Simulation summary

kotulskite (PdTe) (space group P63/mmc), under biaxial strain of +2.4% in the (10-10) plane by PET-MAD-S 1.6 (machine-learned potential) (remark: without LO-TO splitting) -> highest zone-center phonon 141 cm-1
MgSiSb2 (space group I-42d) by r²SCAN -> highest zone-centre vibration of the computed cell 337.8 cm⁻¹
BaNiPF (space group P4/nmm), under biaxial strain of +1.6% in the (001) plane by r²SCAN -> density of states within about 0.2 eV of the Fermi level 0.371 states/eV per atom, energy relative to the unstrained cell 2.255 meV/atom, mean in-plane stress, positive in tension 1.489 GPa
SbGa2B2P5 (space group R3m), pressurized to 1.5 GPa by PBEsol -> density of states within about 0.2 eV of the Fermi level 0.234 states/eV per atom
BaCaSbF (space group P4/nmm) by r²SCAN -> formation energy -2.31 eV/atom
CsNbO3 (space group P4mm), using the TlNbO3 cell parameters by CAM-B3LYP -> computed band gap 6.28 eV
VBiO5 (space group C2/c), under biaxial strain of +0.75% in the (001) plane by r²SCAN -> lowest optical phonon at the zone centre (negative if imaginary) 35.41 cm⁻¹, mean electronic relative permittivity 4.592, long-wavelength refractive index (mean over directions) 2.143
SnGeO2 (space group P4/nmm), -1% uniaxial strain along [100] by HSE06 -> computed band gap 1.24 eV
Na3WO3F3 (space group R3), uniaxial strain ε = +2.4% along [0001] by r²SCAN -> energy relative to the unstrained cell 1.346 meV/atom, uniaxial stress, positive in tension 1.379 GPa
ferroelectric LiTaO3, (10-10) biaxial strain, ε_∥ = +1.6%, ε_⊥ = 0 by r²SCAN+D3(BJ) -> mean electronic relative permittivity 4.568, long-wavelength refractive index (mean over directions) 2.137 [expt.: unstrained LiTaO3 (R3c): electronic permittivity = 4.53 (single crystal, along c, 300 K, infrared reflectivity fit), refractive index = 2.176 (single crystal, n0)]
La3Te2S (space group P-3m1), pressurized to 2 GPa by HSE06 -> computed band gap 0.00 eV
NaSrAlF6 (space group P312) by PBEsol -> volume 13.9 Å³/atom [expt.: NaSrAlF6 (Pna21): volume = 12.72 Å³/atom (diffraction)]
GaAl3P3Sb (space group R3m) by PET-OMat-S (machine-learned potential) -> volume 23.0 Å³/atom
hexagonal ZnTe (space group P63mc), uniaxial strain ε = -0.75% along [11-20] by r²SCAN -> mean transverse strain 0.200 %
Fe5Al2 (space group R-3m) by HSE06 -> density of states within about 0.2 eV of the Fermi level 0.248 states/eV per atom, spin polarisation near the Fermi level -5.70 %, largest spin moment on one atom 3.109 μB
ordered Zr0.5Ti0.5Si (space group Pmn21) by HSE06 (remark: doubtful: it includes the strain energy of another functional's geometry) -> formation energy -0.91 eV/atom